{"formula": "wurtzite-derived Zn2PN3", "xc": "r2SCAN meta-GGA", "remark": "without LO-TO splitting", "top zone-centre optical mode [cm⁻¹]": 991}
{"formula": "Re3Se4Te2", "sg": "P-3m1", "xc": "r²SCAN+rVV10", "remark": "without LO-TO splitting", "top zone-centre optical mode [cm⁻¹]": 244}
{"formula": "ZnCoRuTa", "sg": "F-43m", "xc": "PET-OMat-S (machine-learned potential)", "remark": "without LO-TO splitting", "top zone-centre optical mode [cm⁻¹]": 223}
{"formula": "MgTe", "sg": "P42/mnm", "xc": "r2SCAN meta-GGA", "remark": "without LO-TO splitting", "top zone-centre optical mode [cm⁻¹]": 277}
{"formula": "Sc4Y", "sg": "I4/mmm", "xc": "r2SCAN meta-GGA", "remark": "without LO-TO splitting", "top zone-centre optical mode [cm⁻¹]": 198}
{"formula": "ScInS2", "sg": "P63/mmc", "case": "-1.5% biaxial strain in the (0001) plane", "xc": "PET-OMAD-S (machine-learned potential)", "remark": "without LO-TO splitting", "top zone-centre optical mode [cm⁻¹]": 360}
{"formula": "SrBaNa2As2", "sg": "P-4m2", "xc": "HISS", "remark": "without LO-TO splitting", "top zone-centre optical mode [cm⁻¹]": 182}
{"formula": "NiV4", "sg": "C2/m", "xc": "PET-OMat-S (machine-learned potential)", "remark": "without LO-TO splitting", "top zone-centre optical mode [cm⁻¹]": 285}
{"formula": "Ti2TaMo3", "sg": "Cmmm", "case": "+2% uniaxial strain along [100]", "xc": "r2SCAN meta-GGA", "remark": "without LO-TO splitting", "top zone-centre optical mode [cm⁻¹]": 257}
{"formula": "MgYScPt2", "sg": "I-4m2", "case": "+0.5% biaxial strain in the (001) plane", "xc": "DFT (PBEsol)", "remark": "without LO-TO splitting", "top zone-centre optical mode [cm⁻¹]": 343}
{"formula": "MgYAlPb2", "sg": "P3m1", "xc": "WC", "remark": "without LO-TO splitting", "top zone-centre optical mode [cm⁻¹]": 232}
{"formula": "Cs2SiCl6", "sg": "Fm-3m", "xc": "MACE-MPA-0 (machine-learned potential)", "remark": "without LO-TO splitting", "top zone-centre optical mode [cm⁻¹]": 389}
{"formula": "Sn2Pb3MgSe6", "sg": "P3m1", "case": "+1.8% shear strain between [11-20] and [1-100]", "xc": "PET-OMAD-S (machine-learned potential)", "remark": "without LO-TO splitting", "top zone-centre optical mode [cm⁻¹]": 231}
{"formula": "BiPO4", "sg": "Cmcm", "case": "at 6 GPa", "experiment": "BiPO4 (P21/c) at ambient pressure: highest zone-centre phonon = 1076 cm⁻¹ (FTIR of powder)", "xc": "r2SCAN meta-GGA", "remark": "without LO-TO splitting", "top zone-centre optical mode [cm⁻¹]": 1083}
{"formula": "GaIn2AsPSb", "sg": "Cm", "case": "+2.25% shear strain between [100] and [010]", "xc": "DFT (PBEsol)", "remark": "without LO-TO splitting", "top zone-centre optical mode [cm⁻¹]": 336}
{"formula": "SrAu2Zn", "sg": "R-3m", "case": "on the lattice of SrRh2Zn", "xc": "vdW-DF-cx", "remark": "without LO-TO splitting", "top zone-centre optical mode [cm⁻¹]": 212}
{"formula": "YAgSe2", "sg": "P-3m1", "xc": "DFT (PBEsol)", "remark": "without LO-TO splitting", "top zone-centre optical mode [cm⁻¹]": 204}
{"formula": "MoGeSi", "sg": "I4mm", "xc": "DFT-LDA", "remark": "without LO-TO splitting", "top zone-centre optical mode [cm⁻¹]": 369}
{"formula": "dry ice (CO2)", "case": "at 4 GPa", "experiment": "CO2 (alpha-CO2 (cubic), Pa-3): highest zone-centre phonon = 2344 cm⁻¹ (film, 65 K, infrared transmission spectroscopy)", "xc": "r²SCAN+D3(BJ)", "remark": "without LO-TO splitting", "top zone-centre optical mode [cm⁻¹]": 2415}
{"formula": "Zn3LiTlO4", "sg": "Cm", "case": "on the lattice of TlLiCd3O4", "xc": "r2SCAN meta-GGA", "remark": "without LO-TO splitting", "top zone-centre optical mode [cm⁻¹]": 490}
{"formula": "SrAuAs", "sg": "P63/mmc", "case": "on the lattice of SrAgAs", "xc": "DFT (PBEsol)", "remark": "doubtful: differences from other cells or methods may come from unequal k-meshes, smearings or other settings; without LO-TO splitting", "top zone-centre optical mode [cm⁻¹]": 157}
{"formula": "ZrTi2S4Se2", "sg": "P3m1", "case": "+1% biaxial strain in the (0001) plane, other dimensions held", "xc": "rVV10", "remark": "without LO-TO splitting", "top zone-centre optical mode [cm⁻¹]": 332}
{"formula": "stannite-type ZnCu2GeSe4", "case": "-3.6% uniaxial strain along [100]", "xc": "SG4", "remark": "without LO-TO splitting", "top zone-centre optical mode [cm⁻¹]": 267}
{"formula": "NiPt2Fe", "sg": "P4/mmm", "case": "+1% biaxial strain in the (001) plane", "xc": "HSE03", "remark": "without LO-TO splitting", "top zone-centre optical mode [cm⁻¹]": 229}
{"formula": "MgMnNi2C", "sg": "P4/mmm", "xc": "PET-OMat-S (machine-learned potential)", "remark": "not the ground state; without LO-TO splitting", "top zone-centre optical mode [cm⁻¹]": 628}
{"formula": "AlAsO4", "sg": "P3_121", "xc": "HSE06 hybrid DFT", "remark": "without LO-TO splitting", "top zone-centre optical mode [cm⁻¹]": 1049}
{"formula": "HgIn4Sb4S", "sg": "R3m", "case": "+2% uniaxial strain along [1-100]", "xc": "CHGNet 0.3.0 (machine-learned potential)", "remark": "without LO-TO splitting", "top zone-centre optical mode [cm⁻¹]": 209}
{"formula": "OsNaCsO4", "sg": "I-4", "case": "-1.5% biaxial strain in the (100) plane", "xc": "DFT (PBEsol)", "remark": "without LO-TO splitting", "top zone-centre optical mode [cm⁻¹]": 889}
{"formula": "MgCdSeTe", "sg": "I2_12_12_1", "xc": "DFT (PBEsol)", "remark": "without LO-TO splitting", "top zone-centre optical mode [cm⁻¹]": 268}
{"formula": "Si3GeSn2", "sg": "I-4m2", "case": "+3% biaxial strain in the (001) plane", "xc": "DFT (PBEsol)", "remark": "without LO-TO splitting", "top zone-centre optical mode [cm⁻¹]": 347}
{"formula": "InCsSe", "sg": "Cmcm", "xc": "PET-MAD-S 1.6 (machine-learned potential)", "remark": "without LO-TO splitting", "top zone-centre optical mode [cm⁻¹]": 171}
{"formula": "Ni5Pt", "sg": "P4/mmm", "case": "on the lattice of CoNi5", "xc": "EAM (force field)", "remark": "without LO-TO splitting", "top zone-centre optical mode [cm⁻¹]": 329}